Calculated properties

crystal & space group & case & functional & remark & V/N [A^3/atom] & experiment \\
\hline
Cs3Bi2Br9 & P-3m1 & +4.5% uniaxial strain along [1-100] & DFT-PBEsol & - & 39 & unstrained Cs3Bi2Br9 (P-3m1): volume = 38.79 Å³/atom (diffraction) \\
isoferroplatinum (FePt$_{3}$) & - & - & MACE-MPA-0 (machine-learned potential) & not the ground state & 15 & volume = 14.42 Å³/atom (diffraction) \\
CoFe$_{2}$MnNi$_{2}$ & P2/m & - & DFT-PBE & - & 12 & - \\
Cd3SeTe2 & I-4m2 & -2.4% uniaxial strain along [100] & DFT-PBEsol & - & 32 & - \\
As$_{3}$GaIn$_{2}$ & P3m1 & ordered P3m1 structure with 33% unlike-atom pairs & DFT-PBE & - & 28 & - \\
O$_{4}$TiV & I4$_{1}$md & (001)-plane biaxial strain: +2.25% & DFT-PBEsol & - & 10 & - \\
B$_{6}$P & R-3m & pressurized to 6 GPa & DFT (LDA) & - & 8 & - \\
O$_{6}$SnSr$_{2}$Zr & I4/m & - & MACE-MPA-0 (machine-learned potential) & - & 14 & - \\
ordered W$_{0.5}$Mo$_{0.5}$N & P-6m2 & ordered P-6m2 structure with 62% unlike-atom pairs & PET-OMAD-S (machine-learned potential) & - & 10 & - \\
CaZn2Sb2 & P-3m1 & -1.5% biaxial strain in the (0001) plane & DFT (LDA) & - & 24 & unstrained CaZn2Sb2 (P-3m1): volume = 25.50 Å³/atom (diffraction) \\
spinel Ga$_{2}$O$_{4}$Zn & Fd-3m & - & DFT-PBEsol & - & 10 & - \\
BrF$_{5}$Li$_{6}$ & P2/m & pressurized to 6 GPa & PET-OMAD-S (machine-learned potential) & - & 10 & - \\
C$_{2}$CsLuO$_{6}$ & C2/c & +2% strain applied along the [100] axis & DFT-PBEsol & - & 15 & - \\
ordered Zr$_{0.5}$Ti$_{0.5}$O$_{2}$ & Pc & (010)-plane biaxial strain: -2.4% & CHGNet 0.3.0 (machine-learned potential) & - & 11 & - \\
As$_{2}$Ga$_{4}$PSb & P-42m & (001)-plane biaxial strain: +3% & DFT-PBEsol & - & 24 & - \\
GeO$_{2}$ & C2 & - & MACE-MPA-0 (machine-learned potential) & - & 20 & GeO2 (P42/mnm): volume = 9.26 Å³/atom (diffraction) \\
Co$_{5}$NiTi$_{4}$ & P4/mmm & +0.8% strain applied along the [100] axis & EAM (force field) & - & 14 & - \\
K$_{2}$NbO$_{6}$Ta & P4mm & (001)-plane biaxial strain: -2% & SevenNet-l3i5 (machine-learned potential) & - & 13 & - \\
CoFe & Amm2 & -2.4% biaxial strain in the (100) plane & DFT-PBEsol & - & 11 & unstrained CoFe (Pm-3m): volume = 11.66 Å³/atom (diffraction) \\
LiO$_{3}$Os & R-3c & (0001)-plane biaxial strain: -3% & PET-OMAD-S (machine-learned potential) & - & 10 & - \\
ordered Ga$_{0.5}$Al$_{0.5}$As & P3m1 & - & revPBE & - & 24 & - \\
rock-salt SnS & Fm-3m & at 2 GPa & DFT-PBEsol & - & 23 & SnS (Fm-3m) at ambient pressure: volume = 24.39 Å³/atom (diffraction) \\
N$_{3}$Nb$_{2}$Ta & C2/m & pressurized to 10 GPa & DFT-PBEsol & - & 10 & - \\
CrSi2-type Ge$_{2}$Ta & - & (10-10)-plane biaxial strain: -1.5% & PET-MAD-S 1.6 (machine-learned potential) & - & 16 & unstrained Ge2Ta (P6222): volume = 15.79 Å³/atom (diffraction) \\